Crystal	Space group	Functional	Atomic volume [Å3/atom]	expt.
orthorhombic LiPd	Cmcm	r2SCAN	14	LiPd (P-6m2): volume = 13.76 Å³/atom (diffraction)